{"compound": "LaBiO2S", "space_group": "P3m1", "method": "PET-OMAD-S (machine-learned potential)", "mean atomic volume [Å³/atom]": 18.8}
{"compound": "Y2Ir2Cu", "space_group": "Immm", "system": "-3% uniaxial strain along [010]", "method": "DFT-r2SCAN", "mean atomic volume [Å³/atom]": 19.4}
{"compound": "Na3NbSe4", "space_group": "I-43m", "method": "r2SCAN-L", "mean atomic volume [Å³/atom]": 25.3}
{"compound": "Zn2Hg2Se2STe", "space_group": "Pm", "method": "DFT-HSE06", "mean atomic volume [Å³/atom]": 26.6}
{"compound": "Cd3Zn3SeTe5", "space_group": "P3m1", "method": "PET-MAD-S 1.6 (machine-learned potential)", "mean atomic volume [Å³/atom]": 30.8}
{"compound": "TeO3", "space_group": "Pnnm", "method": "optB88-vdW", "mean atomic volume [Å³/atom]": 12.8, "observed": "TeO3 (R-3c): volume = 11.27 Å³/atom (diffraction)"}
{"compound": "TiPtSi", "space_group": "P6_3mc", "method": "DFT-PBEsol", "mean atomic volume [Å³/atom]": 15.0}
{"compound": "TaNb2Ru", "space_group": "F-43m", "method": "DFT-PBEsol", "mean atomic volume [Å³/atom]": 16.3}
{"compound": "Sr3InO", "space_group": "Pm-3m", "system": "-2% biaxial strain in the (001) plane", "method": "DFT-HSE06", "mean atomic volume [Å³/atom]": 28.0}
{"compound": "YHfRuAg", "space_group": "P4mm", "method": "vdW-DF2", "mean atomic volume [Å³/atom]": 21.6}
{"compound": "YCu6Sb", "space_group": "P4/mmm", "method": "HISS", "mean atomic volume [Å³/atom]": 15.7}
{"compound": "SrAs2Se2S2", "space_group": "P1", "method": "optB88-vdW", "mean atomic volume [Å³/atom]": 28.1}